Relaxed structures from a DFT study of interstitial Fe in Ga2O3 (R-3c)

They can include metastable forms and reference structures, such as a clean host or a free molecule. Learned potentials proposed many of the starting structures, and made any amorphous part.

A periodic cell (1 Fe, 32 Ga and 48 O atoms, charge +6, net moment 2 μB), relaxed in DD-RSH-CAM with forces of up to 0.11 eV/Å left:
81
Lattice="-4.9855 -8.6352 0 -9.971 0 0 -4.9855 -2.8784 -8.9624" pbc="T T T"
Ga -14.94 -8.682 -8.58
Ga -9.918 -8.605 -8.57
Ga -12.466 -4.304 -8.62
O -11.731 -8.649 -7.893
O -14.075 -7.071 -7.876
O -11.509 -5.809 -7.875
O -13.906 -10.116 -7.767
O -8.942 -10.029 -7.831
O -16.665 -8.786 -7.833
O -9.176 -7.002 -7.783
O -6.619 -5.656 -7.796
O -14.225 -4.478 -7.797
O -9.05 -4.374 -7.815
O -6.717 -2.9 -7.814
O -11.737 -2.75 -7.835
Ga -4.91 -2.823 -7.154
Ga -10.041 -2.851 -7.095
Ga -7.421 -7.258 -7.024
Ga -12.437 -7.168 -6.775
Ga -7.468 -4.268 -6.639
Ga -17.43 -10.044 -6.425
Ga -12.489 -9.988 -6.352
Ga -9.955 -5.806 -6.393
Ga -14.877 -5.74 -6.357
O -10.706 -10.153 -5.69
O -15.91 -7.172 -5.66
O -10.624 -4.168 -5.666
O -15.657 -10.193 -5.633
O -8.213 -8.452 -5.6
O -5.842 -4.232 -5.554
O -13.425 -2.907 -5.639
O -13.202 -8.46 -5.532
O -10.946 -7.146 -5.534
O -13.207 -5.828 -5.481
O -8.212 -5.691 -5.541
O -8.252 -2.93 -5.482
Ga -14.941 -8.579 -4.767
Ga -9.972 -8.575 -4.756
Ga -12.308 -4.292 -4.839
Ga -4.916 -2.746 -4.404
Ga -10.002 -2.749 -4.264
Ga -7.464 -7.285 -4.167
Fe -7.393 -4.436 -4.159
Ga -12.475 -7.174 -4.01
O -6.45 -8.69 -3.413
O -9.207 -7.307 -3.362
O -4.255 -4.304 -3.362
O -11.73 -3.051 -3.448
O -6.62 -2.814 -3.374
O -9.174 -1.331 -3.351
O -4.231 -1.29 -3.44
O -11.475 -8.626 -3.31
O -14.218 -7.333 -3.299
O -6.696 -5.839 -3.267
O -11.714 -5.59 -3.29
O -9.192 -4.313 -3.34
Ga -2.497 -1.473 -2.772
Ga -9.995 -5.875 -2.399
Ga -5.077 -5.882 -2.351
Ga -7.515 -1.347 -2.417
Ga -14.969 -8.669 -1.95
Ga -9.985 -8.674 -1.953
Ga -12.351 -4.39 -1.87
O -3.297 -2.831 -1.268
O -8.219 -8.788 -1.219
O -10.928 -1.523 -1.213
O -13.244 -8.793 -1.065
O -10.715 -7.112 -1.073
O -13.455 -5.748 -1.105
O -8.227 -2.771 -1.065
O -5.936 -1.474 -1.086
O -5.744 -7.16 -1.004
O -8.487 -5.829 -1.017
O -5.72 -4.469 -1.033
O -10.677 -4.448 -1.039
Ga -7.485 -4.371 -0.54
Ga -7.492 -7.294 -0.283
Ga -12.467 -7.203 -0.301
Ga -9.963 -2.852 -0.273
Ga -4.944 -2.895 -0.296
Ga -2.493 -1.507 -0.137

A periodic cell (1 Fe, 32 Ga and 48 O atoms, charge +2), relaxed in DD-RSH-CAM:
81
Lattice="-4.9855 -8.6352 0 -9.971 0 0 -4.9855 -2.8784 -8.9624" pbc="T T T"
Ga -9.977 -8.651 -8.685
Ga -12.473 -4.305 -8.686
Ga -7.462 -4.317 -8.685
Ga -14.955 -8.636 -8.494
O -9.174 -7.069 -7.914
O -11.506 -5.792 -7.915
O -9.231 -4.41 -7.913
O -13.955 -10.069 -7.808
O -8.985 -10.072 -7.848
O -16.696 -8.784 -7.807
O -11.69 -8.744 -7.813
O -14.215 -7.052 -7.807
O -6.521 -5.754 -7.815
O -14.198 -4.452 -7.846
O -11.698 -2.772 -7.814
O -6.727 -2.746 -7.846
Ga -12.486 -7.194 -7.011
Ga -7.47 -7.217 -7.01
Ga -9.956 -2.862 -7.01
Ga -4.984 -2.879 -7.034
Ga -9.972 -5.759 -6.787
Ga -17.453 -10.084 -6.419
Ga -12.454 -10.077 -6.419
Ga -14.96 -5.751 -6.419
O -15.709 -10.225 -5.592
O -10.728 -10.22 -5.605
O -13.205 -8.498 -5.593
O -8.229 -8.496 -5.6
O -15.954 -7.191 -5.591
O -10.863 -7.15 -5.57
O -13.209 -5.902 -5.599
O -8.317 -5.838 -5.57
O -10.729 -4.291 -5.571
O -5.729 -4.187 -5.604
O -13.454 -2.872 -5.604
O -8.473 -2.882 -5.598
Ga -9.957 -8.684 -4.791
Ga -14.956 -8.637 -4.765
Ga -12.51 -4.308 -4.791
Ga -7.443 -4.284 -4.79
Fe -9.97 -5.758 -4.481
Ga -12.497 -7.232 -4.171
Ga -7.43 -7.208 -4.171
Ga -4.985 -2.879 -4.197
Ga -9.983 -2.831 -4.17
O -11.468 -8.634 -3.364
O -6.487 -8.644 -3.358
O -14.211 -7.329 -3.357
O -9.211 -7.226 -3.39
O -11.623 -5.678 -3.391
O -6.731 -5.615 -3.362
O -9.076 -4.366 -3.391
O -3.986 -4.325 -3.37
O -11.711 -3.021 -3.362
O -6.735 -3.017 -3.369
O -9.213 -1.296 -3.357
O -4.231 -1.291 -3.369
Ga -4.98 -5.765 -2.542
Ga -7.486 -1.44 -2.542
Ga -2.487 -1.433 -2.542
Ga -9.97 -5.759 -2.174
Ga -9.984 -8.655 -1.951
Ga -12.471 -4.299 -1.951
Ga -7.456 -4.323 -1.951
Ga -14.956 -8.637 -1.928
O -5.726 -4.465 -1.154
O -3.244 -2.732 -1.155
O -5.986 -1.447 -1.153
O -13.213 -8.77 -1.115
O -8.242 -8.745 -1.147
O -5.743 -7.064 -1.115
O -13.42 -5.763 -1.147
O -8.251 -2.773 -1.148
O -10.956 -1.445 -1.114
O -10.71 -7.107 -1.048
O -8.435 -5.725 -1.046
O -10.767 -4.447 -1.048
Ga -4.985 -2.881 -0.467
Ga -12.479 -7.2 -0.276
Ga -7.468 -7.211 -0.276
Ga -9.964 -2.866 -0.276

A periodic cell (1 Fe, 32 Ga and 48 O atoms, charge +2, net moment 4 μB), relaxed in DD-RSH-CAM:
81
Lattice="-4.9855 -8.6352 0 -9.971 0 0 -4.9855 -2.8784 -8.9624" pbc="T T T"
Ga -9.978 -8.653 -8.687
Ga -12.473 -4.303 -8.687
Ga -7.459 -4.317 -8.687
Ga -14.955 -8.635 -8.469
O -9.172 -7.069 -7.925
O -11.506 -5.793 -7.925
O -9.231 -4.408 -7.923
O -13.961 -10.077 -7.801
O -8.989 -10.07 -7.844
O -16.7 -8.775 -7.8
O -11.693 -8.756 -7.821
O -14.205 -7.052 -7.8
O -6.509 -5.751 -7.822
O -14.194 -4.45 -7.844
O -11.707 -2.762 -7.821
O -6.727 -2.75 -7.843
Ga -12.471 -7.201 -7.007
Ga -7.47 -7.202 -7.007
Ga -9.969 -2.869 -7.007
Ga -4.984 -2.88 -7.036
Ga -9.971 -5.757 -6.813
Ga -17.453 -10.075 -6.42
Ga -12.461 -10.08 -6.42
Ga -14.953 -5.754 -6.42
O -15.71 -10.217 -5.589
O -10.737 -10.231 -5.606
O -13.213 -8.504 -5.589
O -8.234 -8.491 -5.591
O -15.945 -7.194 -5.588
O -10.889 -7.194 -5.612
O -13.204 -5.899 -5.592
O -8.267 -5.839 -5.613
O -10.756 -4.248 -5.614
O -5.716 -4.189 -5.605
O -13.459 -2.859 -5.605
O -8.474 -2.888 -5.59
Ga -9.964 -8.707 -4.796
Ga -14.956 -8.637 -4.765
Ga -12.527 -4.29 -4.796
Ga -7.42 -4.278 -4.795
Fe -9.97 -5.758 -4.481
Ga -12.52 -7.238 -4.166
Ga -7.413 -7.226 -4.166
Ga -4.984 -2.879 -4.197
Ga -9.976 -2.809 -4.165
O -6.482 -8.657 -3.356
O -11.467 -8.628 -3.371
O -14.225 -7.327 -3.356
O -6.737 -5.617 -3.37
O -3.995 -4.322 -3.373
O -11.706 -3.025 -3.37
O -6.727 -3.012 -3.372
O -9.203 -1.285 -3.355
O -4.23 -1.3 -3.372
O -9.185 -7.269 -3.348
O -11.673 -5.678 -3.348
O -9.051 -4.322 -3.349
Ga -4.987 -5.762 -2.542
Ga -7.479 -1.436 -2.541
Ga -2.487 -1.441 -2.542
Ga -9.97 -5.76 -2.149
Ga -9.971 -8.647 -1.954
Ga -12.471 -4.314 -1.954
Ga -7.47 -4.315 -1.954
Ga -14.956 -8.637 -1.925
O -5.736 -4.465 -1.162
O -3.24 -2.741 -1.161
O -5.98 -1.439 -1.161
O -13.213 -8.766 -1.118
O -8.234 -8.754 -1.14
O -5.747 -7.067 -1.117
O -13.431 -5.765 -1.139
O -8.247 -2.761 -1.14
O -10.952 -1.446 -1.117
O -10.709 -7.109 -1.038
O -8.434 -5.724 -1.036
O -10.768 -4.448 -1.037
Ga -4.985 -2.881 -0.492
Ga -12.482 -7.199 -0.274
Ga -7.468 -7.213 -0.274
Ga -9.962 -2.864 -0.274

A periodic cell (1 Fe, 32 Ga and 48 O atoms, charge +3, net moment 3 μB), relaxed in DD-RSH-CAM:
81
Lattice="-4.9855 -8.6352 0 -9.971 0 0 -4.9855 -2.8784 -8.9624" pbc="T T T"
Ga -9.972 -8.662 -8.695
Ga -12.483 -4.309 -8.687
Ga -7.466 -4.314 -8.686
Ga -14.942 -8.638 -8.454
O -9.15 -7.081 -7.945
O -11.512 -5.805 -7.946
O -9.239 -4.402 -7.927
O -13.947 -10.073 -7.795
O -8.979 -10.076 -7.846
O -16.686 -8.808 -7.798
O -11.685 -8.757 -7.824
O -14.216 -7.048 -7.79
O -6.536 -5.751 -7.802
O -14.203 -4.455 -7.838
O -11.694 -2.796 -7.795
O -6.734 -2.752 -7.846
Ga -12.477 -7.208 -7.024
Ga -7.457 -7.242 -7.043
Ga -9.946 -2.858 -7.023
Ga -4.989 -2.882 -7.041
Ga -9.973 -5.782 -6.858
Ga -17.452 -10.092 -6.418
Ga -12.462 -10.089 -6.422
Ga -14.953 -5.754 -6.414
O -15.709 -10.253 -5.582
O -10.737 -10.243 -5.614
O -13.212 -8.508 -5.595
O -8.232 -8.483 -5.595
O -15.971 -7.19 -5.599
O -10.853 -7.18 -5.641
O -13.199 -5.907 -5.579
O -8.394 -5.802 -5.553
O -5.721 -4.194 -5.598
O -13.455 -2.868 -5.596
O -8.489 -2.896 -5.575
O -10.724 -4.396 -5.543
Ga -9.972 -8.718 -4.829
Ga -14.961 -8.641 -4.769
Ga -12.533 -4.298 -4.782
Ga -7.416 -4.265 -4.777
Fe -9.97 -5.758 -4.481
Ga -12.525 -7.251 -4.184
Ga -7.407 -7.218 -4.179
Ga -4.98 -2.876 -4.193
Ga -9.969 -2.799 -4.132
O -11.451 -8.62 -3.386
O -6.485 -8.648 -3.365
O -14.22 -7.322 -3.363
O -9.217 -7.12 -3.418
O -11.546 -5.714 -3.408
O -6.742 -5.609 -3.382
O -3.97 -4.326 -3.363
O -11.708 -3.034 -3.366
O -6.728 -3.009 -3.366
O -4.232 -1.263 -3.379
O -9.087 -4.336 -3.321
O -9.203 -1.274 -3.347
Ga -4.987 -5.763 -2.547
Ga -7.479 -1.427 -2.539
Ga -2.488 -1.424 -2.543
Ga -9.967 -5.734 -2.103
Ga -9.995 -8.658 -1.938
Ga -14.951 -8.634 -1.92
Ga -12.484 -4.274 -1.918
Ga -7.464 -4.308 -1.938
O -8.246 -8.721 -1.167
O -13.404 -5.765 -1.159
O -5.724 -4.468 -1.171
O -3.254 -2.708 -1.163
O -5.994 -1.443 -1.167
O -13.207 -8.764 -1.116
O -5.737 -7.061 -1.123
O -8.255 -2.759 -1.138
O -10.961 -1.441 -1.115
O -10.701 -7.115 -1.034
O -8.429 -5.711 -1.016
O -10.79 -4.435 -1.017
Ga -4.998 -2.878 -0.507
Ga -12.475 -7.202 -0.275
Ga -7.458 -7.207 -0.274
Ga -9.968 -2.855 -0.266

A periodic cell (1 Fe, 32 Ga and 48 O atoms, charge +3, net moment 5 μB), relaxed in DD-RSH-CAM:
81
Lattice="-4.9855 -8.6352 0 -9.971 0 0 -4.9855 -2.8784 -8.9624" pbc="T T T"
Ga -9.97 -8.658 -8.695
Ga -12.482 -4.308 -8.695
Ga -7.459 -4.307 -8.695
Ga -14.954 -8.634 -8.416
O -9.152 -7.072 -7.961
O -11.518 -5.808 -7.962
O -9.239 -4.387 -7.959
O -13.948 -10.072 -7.779
O -8.983 -10.069 -7.841
O -16.701 -8.789 -7.778
O -11.677 -8.746 -7.809
O -14.215 -7.044 -7.778
O -6.525 -5.742 -7.811
O -14.196 -4.455 -7.841
O -11.706 -2.781 -7.809
O -6.731 -2.746 -7.84
Ga -12.474 -7.199 -7.019
Ga -7.468 -7.206 -7.021
Ga -9.966 -2.865 -7.019
Ga -4.985 -2.879 -7.043
Ga -9.969 -5.756 -6.901
Ga -17.456 -10.073 -6.414
Ga -12.463 -10.084 -6.415
Ga -14.949 -5.754 -6.414
O -15.707 -10.236 -5.588
O -10.741 -10.237 -5.605
O -13.199 -8.492 -5.588
O -8.237 -8.475 -5.572
O -15.963 -7.188 -5.588
O -10.813 -7.133 -5.616
O -13.187 -5.904 -5.572
O -8.358 -5.802 -5.616
O -10.74 -4.345 -5.617
O -5.708 -4.19 -5.604
O -13.462 -2.852 -5.603
O -8.487 -2.9 -5.57
Ga -9.975 -8.721 -4.81
Ga -14.956 -8.637 -4.77
Ga -12.533 -4.275 -4.807
Ga -7.403 -4.28 -4.808
Fe -9.97 -5.758 -4.481
Ga -12.538 -7.236 -4.153
Ga -7.407 -7.242 -4.154
Ga -4.984 -2.879 -4.192
Ga -9.965 -2.795 -4.152
O -6.479 -8.664 -3.358
O -11.454 -8.617 -3.391
O -14.233 -7.326 -3.357
O -6.753 -5.612 -3.39
O -3.977 -4.329 -3.374
O -11.703 -3.042 -3.389
O -6.742 -3.025 -3.373
O -9.199 -1.279 -3.356
O -4.234 -1.281 -3.373
O -9.2 -7.172 -3.345
O -11.583 -5.714 -3.345
O -9.128 -4.383 -3.345
Ga -4.992 -5.762 -2.547
Ga -7.478 -1.433 -2.547
Ga -2.485 -1.444 -2.547
Ga -9.972 -5.76 -2.061
Ga -9.974 -8.651 -1.942
Ga -14.956 -8.637 -1.918
Ga -12.472 -4.31 -1.941
Ga -7.466 -4.317 -1.942
O -8.234 -8.735 -1.152
O -13.415 -5.775 -1.151
O -5.726 -4.473 -1.184
O -8.263 -2.771 -1.153
O -3.239 -2.727 -1.183
O -5.993 -1.445 -1.183
O -13.21 -8.771 -1.121
O -5.744 -7.062 -1.121
O -10.958 -1.447 -1.12
O -10.702 -7.129 -1.003
O -8.422 -5.708 -1
O -10.789 -4.444 -1.001
Ga -4.987 -2.882 -0.545
Ga -12.481 -7.209 -0.266
Ga -7.459 -7.209 -0.267
Ga -9.971 -2.858 -0.266

A periodic cell (32 Ga and 48 O atoms), relaxed in DD-RSH-CAM:
80
Lattice="-4.9855 -8.6352 0 -9.971 0 0 -4.9855 -2.8784 -8.9624" pbc="T T T"
Ga -14.98 -8.692 -8.67
Ga -9.907 -8.628 -8.673
Ga -12.494 -4.278 -8.664
Ga -7.471 -4.319 -8.679
O -11.727 -8.622 -8.006
O -14.089 -7.113 -7.975
O -11.562 -5.825 -7.959
O -6.476 -5.757 -7.852
O -9.213 -4.464 -7.856
O -6.734 -2.731 -7.852
O -13.969 -10.097 -7.821
O -8.983 -10.078 -7.846
O -16.696 -8.767 -7.841
O -9.194 -7.053 -7.824
O -14.216 -4.441 -7.819
O -11.708 -2.744 -7.84
Ga -7.459 -7.194 -6.996
Ga -9.977 -2.902 -6.998
Ga -4.997 -2.863 -6.999
Ga -12.462 -7.197 -6.876
Ga -17.446 -10.075 -6.431
Ga -12.511 -10.139 -6.384
Ga -9.909 -5.769 -6.396
Ga -14.98 -5.694 -6.39
O -10.733 -10.141 -5.694
O -15.881 -7.224 -5.681
O -10.778 -4.226 -5.683
O -15.715 -10.211 -5.597
O -13.203 -8.528 -5.6
O -8.23 -8.515 -5.598
O -10.947 -7.18 -5.595
O -13.238 -5.899 -5.594
O -8.2 -5.904 -5.607
O -5.749 -4.152 -5.607
O -13.445 -2.873 -5.596
O -8.491 -2.911 -5.605
Ga -14.952 -8.638 -4.777
Ga -9.972 -8.638 -4.777
Ga -12.464 -4.321 -4.774
Ga -7.477 -4.324 -4.55
Ga -7.48 -7.214 -4.201
Ga -9.98 -2.872 -4.199
Ga -4.971 -2.881 -4.197
Ga -12.46 -7.197 -4.103
O -6.677 -5.714 -3.467
O -9.082 -4.317 -3.466
O -6.673 -2.926 -3.473
O -6.488 -8.651 -3.38
O -11.48 -8.642 -3.359
O -14.2 -7.328 -3.357
O -9.218 -7.321 -3.354
O -11.701 -5.626 -3.356
O -4.002 -4.331 -3.358
O -11.718 -3.011 -3.379
O -9.204 -1.311 -3.355
O -4.224 -1.302 -3.381
Ga -9.909 -5.7 -2.565
Ga -5.063 -5.742 -2.565
Ga -7.453 -1.523 -2.56
Ga -2.493 -1.443 -2.555
Ga -14.936 -8.632 -1.963
Ga -9.987 -8.626 -1.964
Ga -12.461 -4.343 -1.964
O -13.218 -8.773 -1.114
O -8.245 -8.788 -1.132
O -10.731 -7.076 -1.109
O -5.741 -7.069 -1.132
O -13.441 -5.763 -1.115
O -8.467 -5.826 -1.098
O -10.721 -4.453 -1.126
O -5.681 -4.421 -1.101
O -3.222 -2.756 -1.129
O -8.272 -2.729 -1.084
O -10.957 -1.425 -1.125
O -5.965 -1.444 -1.127
Ga -7.47 -4.338 -0.743
Ga -7.46 -7.268 -0.288
Ga -12.464 -7.203 -0.303
Ga -10.03 -2.868 -0.286
Ga -4.933 -2.83 -0.289

A periodic cell (1 Fe, 32 Ga and 48 O atoms, charge +6, net moment 4 μB), relaxed in HSE06 with forces of up to 0.34 eV/Å left:
81
Lattice="-4.9855 -8.6352 0 -9.971 0 0 -4.9855 -2.8784 -8.9624" pbc="T T T"
Ga -14.933 -8.69 -8.607
Ga -9.917 -8.594 -8.563
Ga -12.476 -4.3 -8.62
O -11.729 -8.66 -7.893
O -14.088 -7.075 -7.876
O -11.506 -5.804 -7.863
O -13.901 -10.128 -7.761
O -8.939 -10.021 -7.84
O -16.646 -8.808 -7.841
O -9.168 -6.986 -7.766
O -6.619 -5.672 -7.798
O -14.25 -4.475 -7.762
O -9.051 -4.377 -7.809
O -6.709 -2.906 -7.806
O -11.749 -2.749 -7.83
Ga -7.408 -7.292 -7.07
Ga -10.054 -2.856 -7.086
Ga -4.904 -2.798 -7.136
Ga -12.446 -7.172 -6.79
Ga -7.466 -4.294 -6.641
Ga -17.434 -10.064 -6.407
Ga -9.971 -5.803 -6.377
Ga -12.491 -9.995 -6.347
Ga -14.889 -5.75 -6.344
O -10.719 -10.182 -5.693
O -15.934 -7.175 -5.654
O -10.643 -4.169 -5.672
O -15.662 -10.217 -5.616
O -8.229 -8.455 -5.623
O -13.47 -2.909 -5.614
O -13.212 -8.466 -5.531
O -10.953 -7.162 -5.532
O -13.223 -5.828 -5.469
O -8.206 -5.652 -5.461
O -5.919 -4.281 -5.457
O -8.251 -2.973 -5.461
Ga -14.955 -8.604 -4.77
Ga -9.982 -8.605 -4.766
Ga -12.329 -4.282 -4.842
Ga -5.004 -2.788 -4.332
Ga -7.491 -7.255 -4.219
Ga -9.966 -2.811 -4.212
Fe -7.47 -4.335 -4.143
Ga -12.467 -7.183 -3.996
O -6.471 -8.641 -3.417
O -9.198 -7.303 -3.376
O -4.188 -4.33 -3.354
O -11.71 -3.054 -3.432
O -9.173 -1.321 -3.359
O -4.252 -1.305 -3.435
O -11.483 -8.671 -3.327
O -14.236 -7.295 -3.31
O -6.772 -5.677 -3.316
O -11.671 -5.585 -3.313
O -8.993 -4.264 -3.331
O -6.666 -3.026 -3.34
Ga -2.499 -1.458 -2.784
Ga -9.911 -5.798 -2.459
Ga -7.491 -1.46 -2.452
Ga -5.047 -5.826 -2.356
Ga -14.941 -8.654 -1.955
Ga -9.998 -8.657 -1.953
Ga -12.334 -4.39 -1.887
O -3.293 -2.83 -1.278
O -8.221 -8.779 -1.224
O -10.923 -1.507 -1.221
O -13.231 -8.793 -1.082
O -10.699 -7.086 -1.096
O -5.755 -7.127 -1.052
O -13.436 -5.737 -1.099
O -10.659 -4.441 -1.053
O -5.934 -1.461 -1.078
O -8.459 -5.833 -1.042
O -5.698 -4.468 -1.029
O -8.224 -2.737 -1.032
Ga -7.481 -4.357 -0.593
Ga -7.484 -7.294 -0.284
Ga -12.451 -7.208 -0.328
Ga -4.943 -2.875 -0.305
Ga -9.968 -2.847 -0.276
Ga -2.494 -1.5 -0.142
